At the r2SCAN level, Ca2C3 (C2/m) shows a cell volume per atom of 14.6 Å3/atom.

According to HSE06, Sr2CaIn3Bi6 (C2/m) has a cell volume per atom of 30.7 Å3/atom.

According to PBEsol+D3(BJ), tetragonal BaO2 (I4/mmm) (-0.75% uniaxial strain along [110]) has a cell volume per atom of 15.8 Å3/atom. In experiments on unstrained BaO2 (I4/mmm), the volume is 16.52 Å³/atom (diffraction).

At the PET-MAD-S 1.6 (machine-learned potential) level, Fr2NaGaF6 (Fm-3m) shows a cell volume per atom of 17.6 Å3/atom.

According to r2SCAN, CdBeZn2S4 (P3m1) has a cell volume per atom of 19.6 Å3/atom.

According to MS-PBEl, Cr4Ru (I4/m) (+2% biaxial strain in the (001) plane) has a cell volume per atom of 12.0 Å3/atom.

At the LDA level, LaAu5Zn (I-4m2) shows a cell volume per atom of 18.7 Å3/atom.

At the HSE12s level, Lu3S4 (C2/m) shows a cell volume per atom of 22.8 Å3/atom.

At the vdW-DF-cx level, Na4BaAs2 (R-3m) shows a cell volume per atom of 27.3 Å3/atom.

According to r2SCAN, MgCdHgS3 (P-4m2) has a cell volume per atom of 24.6 Å3/atom.

At the r2SCAN level, Pt2Ni2CuRu3 (Fmmm) (+1% biaxial strain in the (001) plane) shows a cell volume per atom of 13.2 Å3/atom.

At the r2SCAN+SOC level, Zr8AlGa (P4/m) shows a cell volume per atom of 21.5 Å3/atom.

According to r2SCAN, CoSi (Immm) has a cell volume per atom of 11.5 Å3/atom.

At the SOGGA level, CuZnAs (P63mc) shows a cell volume per atom of 17.3 Å3/atom.

According to r2SCAN+rVV10, Al5N4As (Imm2) has a cell volume per atom of 12.1 Å3/atom.

According to r2SCAN+D3(BJ)-ATM+SOC, Sc3RhIn3Si2 (P-62m) has a cell volume per atom of 19.1 Å3/atom.

According to PBEsol, Zn2PbSnS4 (P2/m) has a cell volume per atom of 20.0 Å3/atom.

At the Tersoff (force field) level, ZnO (P63mc) (+1% biaxial strain in the (11-20) plane) shows a cell volume per atom of 11.9 Å3/atom.

At the HSE06 level, Cd2Sn2As2BiSb (C2) shows a cell volume per atom of 32.2 Å3/atom.

At the LAK level, Rb2CaCl2I2 (I4/mmm) (at 6 GPa) shows a cell volume per atom of 31.6 Å3/atom.

At the r2SCAN+SOC level, Mg2Ti2Au2AgZn (P-4m2) shows a cell volume per atom of 16.7 Å3/atom.

At the EAM (force field) level, TiTaCu (P4/nmm) shows a cell volume per atom of 16.2 Å3/atom.

According to HSE06, Sn5Si2C (P3m1) (at 2 GPa) has a cell volume per atom of 25.2 Å3/atom.

At the PET-OMat-S (machine-learned potential) level, Ni6SiAs (P4/mmm) shows a cell volume per atom of 11.1 Å3/atom.